Calculated properties

When Ra₂LaMoO₆ [Fm3̄m, no. 225] (biaxial ε∥ = -0.5%, (001) plane) is calculated with r²SCAN, the volume is 16.3 Å³ per atom.
We ran PET-OMat-S+D3(BJ) (machine-learned potential) on YMoN₃ [Pmc2₁, no. 26] and found that its volume is 12.8 Å³ per atom.
When Nb₅Pt [C2/m, no. 12] is calculated with HSE06, the volume is 17.3 Å³ per atom.
When Sr₂ZrTiO₆ [C2/m, no. 12] is calculated with r2SCAN+D3(BJ)-ATM, the volume is 12.8 Å³ per atom.
We ran PET-OMat-S (machine-learned potential) on CdSb-type zinc monoarsenide (under 12 GPa) and found that its volume is 17.5 Å³ per atom. Measurements on ZnAs (Pbca) at ambient pressure find a volume of 19.46 Å³/atom (100 K, diffraction).
We ran PBEsol on In₄AlP₃Sb₂ [Imm2, no. 44] (under 6 GPa) and found that its volume is 25.4 Å³ per atom.
When CsKLi₂ZrS₄ [P2, no. 3] is calculated with MS1, the volume is 28.5 Å³ per atom.
When Ba₂SrCa₇Cd₂ [I4mm, no. 107] is calculated with PBEsol, the volume is 39.5 Å³ per atom.